Simulation summary

Q: What does PBE+D3 give for Ca1 O11 Ta4 (space group P6322)?
A: The calculated E_gap is 3.6 eV.
Experiment gives it a band gap of 4.5 eV (optical transmission).

Task: estimate the vdW-DF2 result for Te3 Y1 (space group Cmcm).
Answer: heat of formation -0.8 eV/atom

Q: What does DFT-r2SCAN give for Mn3 O8 Ta2 (space group I41/a)?
A: The volume is 12 A^3/atom.
Experiment gives it a volume of 11.81 Å³/atom (100 K, diffraction).

Task: estimate the LC-ωPBE result for Ba3 Ho2 P4 S16 (space group Pbcn) (structure relaxed at the r²SCAN level) (remark: 4f levels left out).
Answer: calculated E_gap 8.5 eV